| compound | space group | theory | result | observed |
|---|---|---|---|---|
| LaCoSn3 | I4mm | r2SCAN | ω_p 3.01 eV; RMS Fermi velocity 4.55 ×10⁵ m/s; resistivity–mean free path product (ρλ) 26.3 ×10⁻¹⁶ Ω m²; ħω_p,min 2.94 eV; ω_p,max 3.05 eV; ρ × λ (best axis) 24.0 ×10⁻¹⁶ Ω m² | - |
| Li2SrPbBr6 | R3 | r²SCAN+rVV10 | ⟨V_Bader⟩(Li) 3.9 Å3; ⟨V_Bader⟩(Sr) 20.3 Å3; ⟨V_Bader⟩(Pb) 26.3 Å3; ⟨V_Bader⟩(Br) 38.9 Å3 | - |
| Zn3In5 | Cmmm | r2SCAN | Zn 3d electron count per atom (filled states) 10; centre of gravity of the occupied Zn 3d states with respect to the Fermi energy -7.60 eV; In 5s electron count per atom (filled states) 1.3; centre of gravity of the occupied In 5s states with respect to the Fermi energy -5.01 eV; In 5p electron count per atom (filled states) 2.2; centre of gravity of the occupied In 5p states with respect to the Fermi energy -3.72 eV | - |
| Sr7Al13 | P-3m1 | r2SCAN | bulk modulus 47 GPa | - |
| CsKHg2Sb2 | P-3m1 | r²SCAN+rVV10 | Sb 5s electron count per atom (filled states) 1.8; centre of gravity of the occupied Sb 5s states with respect to the Fermi energy -9.03 eV; Sb 5p electron count per atom (filled states) 4.4; centre of gravity of the occupied Sb 5p states with respect to the Fermi energy -1.92 eV | - |
| C10H11N3O2 | P-1 | r²SCAN+rVV10 shifted to the HSE06 gap | refractive index n (λ → ∞) 1.84; optical dielectric constant 3.38; refractive index at 589 nm 1.96; long-wavelength Δn 0.582; optical birefringence at 589 nm 0.688; lowest photon energy with direct absorption coefficient α_dir ≥ 1 μm⁻¹ 2.65 eV | - |
| MgMn5S8 | I-4m2 | r2SCAN | Mg-site V_zz 0.55 ×10²¹ V/m²; Mg-site field-gradient asymmetry parameter 0.11; Mg NQCC (absolute value) 2.66 MHz; Mg NQR frequency ν_NQR (highest line) 0.797 MHz | - |
| CoPd4Pt4 | I4/mmm | r2SCAN | bulk modulus 217 GPa | - |
| MnHfSb2O8 | Cmmm | r²SCAN+U | electron density-of-states effective mass 0.38 m_e; conduction band effective density of states N_c at 300 K 5.9e+18 cm^-3; energy separation to the next conduction band of the same spin 2.07 eV; hole eff. mass 8.5 m_e; hole DOS effective mass 8.9 m_e; effective density of states in the valence band at 300 K 6.7e+20 cm^-3 | - |
| Ru2MnAl | P4/mmm | r²SCAN with spin–orbit coupling | magnetocrystalline anisotropy constant 0.99 MJ/m³; magnetic anisotropy energy (MAE) 0.33 meV per magnetic atom | - |
| Sc2Fe2In | C2/m | r2SCAN | Sc-site V_zz -0.62 ×10²¹ V/m²; Sc-site field-gradient asymmetry parameter 0.87; Sc NQCC (absolute value) 3.29 MHz; Sc NQR frequency ν_NQR (highest line) 0.647 MHz; Fe-site V_zz -3.54 ×10²¹ V/m²; Fe-site field-gradient asymmetry parameter 0.18 | - |
| Sr2IrSi2 | C2/m | r2SCAN | reflectance at 450 nm 41 %; reflectance at 550 nm 41 %; reflectance at 633 nm 42 %; reflectance at 650 nm 43 % | - |
| CaHf4Rh5 | P4/mmm | r2SCAN | ε_2^inter(3 eV) 9.9; ε_2^inter(5 eV) 11 | - |
| La4PN2Te2 | C2/m | r²SCAN+rVV10 shifted to the HSE06 gap | computed absorption onset energy minus bandgap 0.08 eV; lowest photon energy with direct absorption coefficient α_dir ≥ 10 μm⁻¹ 0.92 eV; linear absorption coefficient (direct transitions, 589 nm) 16 per μm; theoretical maximum power conversion efficiency of a 0.5 μm thick solar cell from direct absorption 23.5 % | - |
| Co(OH)2 (cobaltous hydroxide) | C2/m | r²SCAN+U+rVV10 | O NQCC (absolute value) 7.14 MHz; O NQR frequency ν_NQR (highest line) 2.14 MHz; H-site V_zz 4.26 ×10²¹ V/m²; H-site field-gradient asymmetry parameter 0.00; H NQCC (absolute value) 0.295 MHz; H NQR frequency ν_NQR (highest line) 0.221 MHz | - |
| C20H12FeN8Pd | P-1 | r²SCAN+rVV10 | N 2p electron count per atom (filled states) 3.3; occupied N 2p band center relative to the valence band maximum -4.88 eV; H 1s electron count per atom (filled states) 0.7; occupied H 1s band center relative to the valence band maximum -6.85 eV | - |
| W6PCl17 | C2 | r²SCAN+U+rVV10 | valence-band hole effective mass at an angle of 16° to the reciprocal axis a* 10 m_e; b-axis hole effective mass 16 m_e; effective hole mass along a direction tilted 16° from the c axis 31 m_e | - |
| Ba2Ca2P2Se | I4/mmm | r²SCAN+rVV10 | ρ 3.59 g/cm^3 | - |
| UHI2 | R3m | r²SCAN+rVV10 | U–H nearest-neighbor distance 2.37 Å; U–I nearest-neighbor distance 3.21 Å | - |
| Rb3Nd2AcS6 | C2/m | r²SCAN+rVV10 shifted to the HSE06 gap | refractive index n (λ → ∞) 2.12; optical dielectric constant 4.51; refractive index at 589 nm 2.22; long-wavelength Δn 0.096; optical birefringence at 589 nm 0.120; Abbe number (ν_d) 15 | - |
| Mg2Ir5B2P | P4/mbm | r2SCAN | volume-normalized absorption cross section of a small nanosphere in water (400–700 nm) 12 μm²/μm³; volume-normalized absorption cross section of a small nanosphere in water (700–1350 nm) 7.2 μm²/μm³ | - |
| EuPt2 | Fd-3m | r2SCAN | magnetization M 2.3 μB/atom | net moment 2.33 μB/atom (by magnetisation measurements, on a single crystal) |
| Sn3Sb | P4/mmm | r²SCAN+rVV10 | volume 28 Å^3/atom | - |
| Mg3TiPt4 | Pmma | r2SCAN | orbital-resolved DOS at E_F for Ti 3d (eV⁻¹ per Ti atom) 1.09; orbital-resolved DOS at E_F for Pt 5d (eV⁻¹ per Pt atom) 0.16 | - |
| Sc4PSe3 | I4/mmm | r2SCAN | volume 20 Å^3/atom | - |
| Sc2HfVO6 | R3 | r²SCAN+U | stiffness coefficient c15 -2.6 GPa | - |
| Ni5PtAl6 | Cmmm | r2SCAN | ε_2^inter(3 eV) 12; ε_2^inter(5 eV) 8.5 | - |
| ScNiPdZn | F-43m | r2SCAN | stiffness coefficient c11 139 GPa; stiffness coefficient c12 134 GPa; stiffness coefficient c44 57.0 GPa | - |
| ZrCu4Ge2 | P42/mnm | r2SCAN | ω_p 3.86 eV; RMS Fermi velocity 4.84 ×10⁵ m/s; resistivity–mean free path product (ρλ) 17.2 ×10⁻¹⁶ Ω m²; ħω_p,min 3.76 eV; ω_p,max 4.06 eV; ρ × λ (best axis) 16.5 ×10⁻¹⁶ Ω m² | - |
| Cs2CaCrI6 | C2/m | r²SCAN+U+rVV10 | computed smallest direct band-gap energy E_g,dir 1.14 eV; computed SOC-corrected band gap 1.03 eV | - |
| Ba2YAg5Se6 | C2/m | r²SCAN+rVV10 | stiffness coefficient c11 72.1 GPa; stiffness coefficient c12 39.9 GPa; stiffness coefficient c13 38.7 GPa; stiffness coefficient c22 91.2 GPa; stiffness coefficient c23 39.5 GPa; stiffness coefficient c33 95.8 GPa | - |
| Ba5AuZn4 | P4/mmm | r2SCAN | ⟨V_Bader⟩(Ba) 30.6 Å3; ⟨V_Bader⟩(Au) 37.9 Å3; ⟨V_Bader⟩(Zn) 36.2 Å3 | - |